Calculations on Cl substituting for O in spinel LiTi2O4 [Fd-3m] (6.25% Cl) with DFT-r2SCAN yield a lattice constant a of 8.489 Å, a mean distance from the doped site to its 4 nearest neighbours of 2.433 Å and a change in volume per atom of 3.810 %.
Calculations on TaTe$_{2}$ [P6$_{3}$/mmc, #194] with PBE+D3(BJ) yield a lattice constant a of 3.638 Å, a lattice constant c of 13.12 Å, a density of 9.630 g/cm³, a mean distance to the nearest neighbour of 2.782 Å and a mean spacing of the layers of 6.561 Å. Measurements on TaTe2 (phase not stated) find a density of 9.4 g/cm³ (monoclinic).
With DFT-PBE, we obtain for cubic TiSrO$_{3}$ a lattice constant a of 3.941 Å, a density of 4.977 g/cm³, a mean distance to the nearest neighbour of 2.134 Å and a mean distance from Sr to its 12 nearest neighbours of 2.787 Å. In the lab, TiSrO3 (Pm-3m) shows a = 3.905 Å (perovskite, 298 K) and a density of 5.117 g/cm³ (single crystal).
With DFT-PBE, we obtain for Sn substituting for Al (site 2 of 2) in Ga5Al2PAs6 [Cm] (1 in 6) a lattice constant a of 7.040 Å, a lattice constant b of 4.065 Å, a lattice constant c of 23.30 Å, a mean distance from the doped site to its 4 nearest neighbours of 2.673 Å and a change in volume per atom of 2.019 %.
With DFT-PBEsol, we obtain for a Ga-for-Si substitution (GaSi) (site 6 of 6) in ordered Ge$_{0.25}$Si$_{0.75}$ [Pmm2, #25] (11.1% Ga) a lattice constant a of 3.868 Å, a lattice constant b of 11.63 Å and a lattice constant c of 5.579 Å.
With DFT (LDA), we obtain for a Mo-for-Ta substitution (MoTa) in NbTaLi$_{2}$O$_{6}$ [R3, #146] (1 in 4) a lattice constant a of 5.076 Å, a lattice constant c of 13.65 Å, a mean distance from the doped site to its 6 nearest neighbours of 1.934 Å and a change in volume per atom of -0.329 %.
Calculations on Bi$_{3}$SbTe$_{6}$ [Cm, #8] with PBE+D3(BJ) yield a lattice constant a of 7.550 Å, a lattice constant b of 4.359 Å and a lattice constant c of 20.30 Å.
With DFT-r2SCAN, we obtain for AgPS$_{3}$ [C2/m, #12] a lattice constant a of 11.24 Å, a lattice constant b of 6.996 Å, a lattice constant c of 7.064 Å, a density of 3.526 g/cm³, a mean distance to the nearest neighbour of 2.149 Å and a β of the conventional cell of 127.2 °. When it is measured, a = 11.21, b = 6.998 Å (X-ray diffraction, on the paper's own axes).
With DFT-PBEsol, we obtain for CuCsCl$_{2}$Br [Cmcm, #63] a lattice constant a of 7.228 Å, a lattice constant b of 12.42 Å, a lattice constant c of 6.004 Å, a density of 4.278 g/cm³, a mean distance to the nearest neighbour of 2.665 Å and a shortest distance between two atoms of 2.382 Å.
With DFT-PBEsol, we obtain for a Pb-for-Ga substitution (PbGa) in GaIn$_{2}$ScO$_{6}$ [R3, #146] (1 in 4) a lattice constant a of 5.397 Å, a lattice constant c of 14.36 Å, a mean distance from the doped site to its 6 nearest neighbours of 2.281 Å and a change in volume per atom of 3.280 %.
With DFT-PBEsol, we obtain for N substituting for O in scheelite-type PbWO4 [I41/a] (1 in 16) a lattice constant a of 5.427 Å, a lattice constant c of 11.86 Å, a mean distance from the doped site to its nearest neighbour of 1.839 Å and a change in volume per atom of -1.782 %.
Calculations on a F-for-O substitution (FO) (site 1 of 2) in NbMnLiO$_{4}$ [P4$_{3}$22, #95] (1 in 16) with DFT-PBE yield a lattice constant a of 6.165 Å, a lattice constant c of 8.689 Å, a mean distance from the doped site to its nearest neighbour of 2.042 Å and a change in volume per atom of 0.282 %.